Formula, Space group, Case, measured, Theory, Result
ordered MgSe0.4Te0.6, I-4m2, [001] axis strained uniaxially by -0.8%, -, DFT (LDA), E_strain 0.070 meV per atom; applied uniaxial stress (σ > 0 for tension) -0.170 GPa
thortveitite (Sc2Si2O7), C2/m, at 12 GPa, Sc2Si2O7 (C2/m) at ambient pressure: volume = 11.47 Å³/atom (diffraction), DFT-PBEsol, cell volume per atom 10.7 Å³ per atom
NaLiCdTiO4, I-4, (001) plane strained biaxially by +3%, -, CHGNet 0.3.0 (machine-learned potential), "E_strain 2.956 meV per atom; average in-plane normal stress (+ tensile, − compressive) 1.134 GPa"
Sr2CaPbTe4, P2/m, +1% uniaxial strain along [001], -, DFT-PBEsol, E_strain 0.482 meV per atom; applied uniaxial stress (σ > 0 for tension) 0.453 GPa
L12 TiAl3, Pm-3m, -0.5% uniaxial strain along [110], -, vdW-DF3-opt1, lowest optical phonon frequency at Γ (imaginary shown as negative) 255.7 cm^-1
HfAuAg2, I4/mmm, -, -, DFT-PBEsol, calculated density 14.03 g cm⁻³; mean nearest-neighbor separation 2.904 Å; unit-cell parameter a 4.150 Å; unit-cell parameter c 8.127 Å; average of the 12 shortest interatomic distances from the Hf site 2.914 Å
ordered Sr0.5Ca0.5FBr, P-1, -, -, DFT-r2SCAN, static dielectric constant 6.5
LuPdAs, Pnma, -, -, DFT-r2SCAN, calculated density 10.77 g cm⁻³; mean nearest-neighbor separation 2.664 Å; unit-cell parameter a 6.931 Å; length of lattice vector b 4.029 Å; unit-cell parameter c 7.871 Å; average of the 11 shortest interatomic distances from the Lu site 3.024 Å
Cs2AgAuTe2, P-6m2, -, -, DFT-PBEsol, calculated energy gap 0.00 eV
ordered In0.5Al0.5N, R3m, (10-10) plane strained biaxially by +3%, "In0.5Al0.5N (alloy, wurtzite, P63mc): optical gap = 2.56 eV (film, sputtered on sapphire, degenerate n-type 10^20-10^21 cm-3, Burstein-Moss shifted)", DFT (LDA), calculated energy gap 0.50 eV
Cd3SSeTe, P3m1, -, -, WC, calculated energy gap 0.00 eV
SrCaAuSb, F-43m, [100] axis strained uniaxially by -0.75%, -, DFT-r2SCAN, cell volume per atom 28.4 Å³ per atom